Within PET-OMAD-S (machine-learned potential), SnGe2N4 (R3m) is found to have a compression modulus of 200 GPa.

trigonal Te (P3_121) was studied in PET-OMat-S (machine-learned potential), where its atomic volume equals 35.2 Å³ per atom. Measurements on Te (P3121) find a volume of 34.00 Å³/atom (diffraction).

AgIn (P4/mmm) ((110) in-plane biaxial strain of +3%) was studied in r²SCAN, where its a equals 3.080 Å, its lattice parameter c equals 4.423 Å, its crystal density equals 8.831 g/cc, its mean NN distance equals 3.054 Å, its minimum distance from In to its nearest neighbors equals 3.054 Å and its distance from indium to the furthest atom in its first coordination sphere equals 3.153 Å.

Y2AlSi2 (Immm) (+1.5% biaxial strain in (001), no Poisson relaxation) was studied in r²SCAN, where its average DOS within approximately ±0.2 eV of the Fermi level equals 0.454 states/eV per atom, its energy relative to the unstrained structure equals 5.824 meV per atom and its average in-plane stress (tensile positive) equals 2.978 GPa.